Calculated properties

## cubic perovskite O$_{3}$SrTi, -1% (001) biaxial strain
DFT-PBE results
remark: without LO-TO splitting
maximum zone-center phonon frequency (no LO-TO splitting): 530 cm^-1
experiment: unstrained O3SrTi (cubic perovskite, Pm-3m): highest zone-centre phonon = 546 cm⁻¹ (earlier experimental reports)